With G0W0 with spin-orbit coupling, we obtain for PbPtS (space group P213) a calculated band gap E_g of 0.33 eV.

With r²SCAN, we obtain for Hf20Ag3BeSn12 (space group P-31m) a calculated band gap E_g of 0.00 eV.

With GW (G0W0@r2SCAN), we obtain for rhombohedral ordered CdTe0.8S0.2 (space group R3m, rhombohedral) (start: r²SCAN) a calculated band gap E_g of 1.35 eV.

With r2SCAN+U, we obtain for trigonal MgGa8V7O24 (space group P-3m1, trigonal) a calculated band gap E_g of 0.59 eV.

Calculations on monoclinic Ag2InGaTe2Se2 (space group C2, monoclinic) with HSE yield a calculated band gap E_g of 1.14 eV.

Calculations on MgZr3O (space group Cmcm) with HSE yield a calculated band gap E_g of 0.00 eV.

Calculations on monoclinic Y3Zr2N4 (space group C2/m, monoclinic) with r²SCAN yield a calculated band gap E_g of 0.00 eV.

Calculations on CuTa2Te4 (space group P21/m) with GGA-PBEsol yield a calculated band gap E_g of 0.00 eV.

Calculations on tetragonal MgHgSn2As4 (space group I-4, tetragonal) (start: HSE06) with GW (G0W0@HSE06) yield a calculated band gap E_g of 0.56 eV.

With HSE, we obtain for monoclinic ordered BiTe0.5S2.5 (space group P21/m, monoclinic) a calculated band gap E_g of 2.21 eV.

With DD-r2SCANH with spin-orbit coupling, we obtain for tetragonal Ag2MgGeSe4 (space group I-4, tetragonal) a calculated band gap E_g of 1.77 eV.

Calculations on SrMg2O3 (space group Immm) with HSE yield a calculated band gap E_g of 4.99 eV.

Calculations on NiRu11O48 (space group P1) with HSE yield a calculated band gap E_g of 2.80 eV.

With r²SCAN, we obtain for hexagonal BaPt3Ag2 (space group P6/mmm, hexagonal) a calculated band gap E_g of 0.00 eV.

With r²SCAN, we obtain for tetragonal ScHfSb (space group I4/mmm, tetragonal) a calculated band gap E_g of 0.00 eV.

Calculations on monoclinic Ge2Te3 (space group C2/m, monoclinic) with HSE yield a calculated band gap E_g of 1.16 eV.

With r²SCAN, we obtain for orthorhombic HgGaSbTe (space group Pmn21, orthorhombic) a calculated band gap E_g of 0.00 eV.

Calculations on tetragonal Zn4BeS5 (space group I-4, tetragonal) with HSE yield a calculated band gap E_g of 3.94 eV.

Calculations on triclinic Hg8Cd7WTe8S8 (space group P1, triclinic) with r2SCAN+rVV10 yield a calculated band gap E_g of 0.30 eV.

With GW (G0W0@r2SCAN), we obtain for HgGa4Sb4Te (space group R3m) (start: r²SCAN) a calculated band gap E_g of 0.46 eV.

Calculations on orthorhombic LiHgI3 (space group Cmc21, orthorhombic) with HSE06+D3 yield a calculated band gap E_g of 2.69 eV.

Calculations on orthorhombic C3S2 (space group Cmce, orthorhombic) with GW (G0W0@r2SCAN) yield a calculated band gap E_g of 3.56 eV.

With r²SCAN, we obtain for tetragonal HfFe4Ge2 (space group P42/mnm, tetragonal) a calculated band gap E_g of 0.00 eV.

With r²SCAN, we obtain for monoclinic CuGaTeSe (space group Cc, monoclinic) a calculated band gap E_g of 0.62 eV. Experiment gives CuGaTeSe (I-42d) a band gap of 1.4 eV (film, optical transmittance and reflectance).